We ran HSE03 on rhombohedral SbFeO3 in R3c and found that its computed smallest direct gap is 2.631 eV and its largest spin moment on one atom is 4.105 μB.
When rhombohedral Sr2NCl in R-3m ((0001) biaxial strain, ε = -3%) is calculated with DFT (PBE), the strain normal to the (0001) plane is 1.732 %.
We ran MACE-MPA-0 (machine-learned potential) on Heusler MgNi2In ((001) biaxial strain, ε = +0.75%) and found that its volume is 14.9 Å³/atom.
When YBiSbO4Br in I4/mmm is calculated with DFT (LDA), the computed smallest direct gap is 1.518 eV.
When trigonal VRuSi in P31m is calculated with PET-OMat-S (machine-learned potential) (remark: doubtful), the volume is 13.7 Å³/atom.
When monoclinic Si2CGe in Cm ((001) biaxial strain, ε = -1.5%) is calculated with GFN1-xTB (tight binding), the density of states within about 0.2 eV of the Fermi level is 0.334 states/eV per atom, the energy relative to the unstrained cell is 2.762 meV/atom and the mean in-plane stress, positive in tension is -1.740 GPa.
We ran PET-MAD-S 1.6 (machine-learned potential) on rutile TiO2 in P42/mnm ((100) biaxial strain, ε = +3%) and found that its volume is 10.6 Å³/atom. When unstrained TiO2 (P42/mnm) is measured, the volume is 10.39 Å³/atom (300 K, diffraction).
When CoNi7SiGe7 in Cm is calculated with r2SCAN+rVV10 (remark: doubtful: the average over energy may be far from the value at the Fermi level itself, and can even change the other way), the density of states within about 0.4 eV of the Fermi level is 0.290 states/eV per atom.